{"compound": "hcp Pd (10-10)", "system": "t_film = 14.4 Å", "method": "BLYP", "remark": "doubtful", "density of states within about 0.2 eV of the Fermi energy [states/eV per atom]": 1.931}
{"compound": "CNZr2 (10-10)", "space_group": "R-3m", "system": "t_film = 5.7 Å", "method": "DFT (PBE)", "density of states within about 0.2 eV of the Fermi energy [states/eV per atom]": 0.595}
{"compound": "Cu", "system": "(0001) film, about 8 Å thick, with Ru for the outermost Cu", "method": "DFT (PBE)", "density of states within about 0.2 eV of the Fermi energy [states/eV per atom]": 1.394}
{"compound": "LaMnSi", "space_group": "P4/nmm", "method": "AM05", "density of states within about 0.2 eV of the Fermi energy [states/eV per atom]": 0.795, "spin polarization P close to the Fermi level [%]": -62.50, "maximum local spin moment [μB]": 1.776, "measured": "ordered moment = 3.27 μB (powder, for Mn, 1.4 K, neutron diffraction)"}
{"compound": "Hf2TeSe3", "space_group": "P-3m1", "system": "sheet, 1 layer", "method": "DFT-LDA", "remark": "doubtful", "density of states within about 0.2 eV of the Fermi energy [states/eV per atom]": 0.102}
{"compound": "InNi2Sb", "space_group": "Pmn2_1", "method": "DFT (PBE)", "density of states within about 0.2 eV of the Fermi energy [states/eV per atom]": 0.436}
{"compound": "PdPtSi (10-10)", "space_group": "P-62m", "system": "t_film = 22.4 Å", "method": "r2SCAN meta-GGA", "density of states within about 0.2 eV of the Fermi energy [states/eV per atom]": 0.216}
{"compound": "NbW", "space_group": "Cmmm", "system": "(010) surface, 20.5 Å film", "method": "DFT (PBE)", "density of states within about 0.2 eV of the Fermi energy [states/eV per atom]": 0.769}
{"compound": "Te2Zr", "space_group": "P-3m1", "system": "sheet, 3-layer", "method": "DFT-LDA", "density of states within about 0.2 eV of the Fermi energy [states/eV per atom]": 0.338}
{"compound": "MnP-type NiSi (001)", "system": "t_film = 8.3 Å", "method": "DFT-LDA", "density of states within about 0.2 eV of the Fermi energy [states/eV per atom]": 0.434}
{"compound": "L12 Au3Ni (111)", "system": "t_film = 6.8 Å", "method": "DFT (PBE)", "remark": "doubtful", "density of states within about 0.2 eV of the Fermi energy [states/eV per atom]": 0.722}
{"compound": "Ga2LiPd (110)", "space_group": "Fm-3m", "system": "t_film = 6.6 Å", "method": "DFT (PBE)", "density of states within about 0.2 eV of the Fermi energy [states/eV per atom]": 0.394}
{"compound": "Mo2W", "space_group": "P-3m1", "method": "r²SCAN+rVV10", "density of states within about 0.2 eV of the Fermi energy [states/eV per atom]": 0.499, "mean Fermi speed [10⁵ m/s]": 8.035}
{"compound": "Mo3N2Ti (010)", "space_group": "Imm2", "system": "t_film = 6.3 Å", "method": "r2SCAN meta-GGA", "density of states within about 0.2 eV of the Fermi energy [states/eV per atom]": 0.586}
{"compound": "B2Mo2Ni (010)", "space_group": "Immm", "system": "t_film = 9.0 Å", "method": "DFT (PBEsol)", "density of states within about 0.2 eV of the Fermi energy [states/eV per atom]": 0.468}
{"compound": "Mg2LaNi", "space_group": "Cmcm", "method": "DFT-LDA", "density of states within about 0.2 eV of the Fermi energy [states/eV per atom]": 0.610}